Calculated properties

HSE06@PBE run on galena (lead sulfide) [Fm-3m, No. 225], (001) slab, film thickness 14.8 Å finished: CBM depth below vacuum = 3.35 eV; vs observed: PbS (Fm-3m): electron affinity = 4.6 eV (300 K)
GGA-PBE run on monoclinic Au4 Mn1 Sc1 [C2/m, No. 12], (010) slab, film thickness 7.2 Å finished: work function Φ = 4.04 eV
PBE+D3(BJ) run on 1T-platinum diselenide [P-3m1, No. 164], point defect I_Se, site fraction 1/18 finished: substitution energy = 0.63 eV
GGA-PBEsol run on monoclinic Al1 As3 Ga1 In2 Sb1 [Pm, No. 6] finished: average nearest-neighbor distance around Ga (CN = 4) = 2.530 angstrom, average nearest-neighbor distance around Al (CN = 4) = 2.507 angstrom
LDA run on tetragonal cadmium diarsenide (CdAs2) [I4122, No. 98], point defect As_Cd^{0}, 24-atom cell, Cd-rich growth conditions (remark: doubtful: it includes the strain energy of another functional's geometry) finished: E_form = 1.62 eV
GGA-PBEsol run on cubic osmium diselenide (OsSe2) [Pa-3, No. 205] (remark: doubtful) finished: density of states N(E) averaged over approximately EF ± 0.4 eV = 0.083 states/eV per atom
LDA run on α-magnesium hydride, (100) slab, film thickness 20.1 Å finished: IP = 6.11 eV
HSE06 run on tetragonal Ba2 O6 Sb1 Sc1 [P4/mmm, No. 123] finished: calculated largest gap near EF = 1.774 eV, calculated E_LUMO − E_HOMO = 1.774 eV; vs observed: Ba2 O6 Sb1 Sc1 (Fm-3m): band gap = 4.2 eV (powder, diffuse reflectance)
PET-OMat-S (machine-learned potential) run on rhombohedral ordered InP0.5Sb0.5 [R3m, No. 160] finished: atomic volume = 31.4 Å^3/atom
LDA run on lithium fluoride (LiF), (001) slab, film thickness 5.9 Å finished: average nearest-neighbor distance ⟨dNN⟩ = 1.933 angstrom, geometric slab thickness excluding atomic radii = 3.939 angstrom, separation of the closest pair of atoms = 1.914 angstrom
LDA run on hexagonal Bi1 Rb3 [P63/mmc, No. 194], (0001) slab, film thickness 11.6 Å (remark: doubtful: it includes the strain energy of another functional's geometry) finished: E_surf = 0.22 J/m²
LDA run on orthorhombic Cd3 Hg1 Mg1 Te5 [Imm2, No. 44], (100) slab, film thickness 4.7 Å finished: IP = 5.55 eV